When ZnAl2O4 spinel (Fd-3m) (-1.5% biaxial strain in the (001) plane, other dimensions held) is calculated with HSE06+BSE, the real part of the complex refractive index at 589 nm with excitonic effects is 1.821. Measurements on unstrained ZnAl2O4 (Fd-3m) find a refractive index of 1.805 (at 589 nm).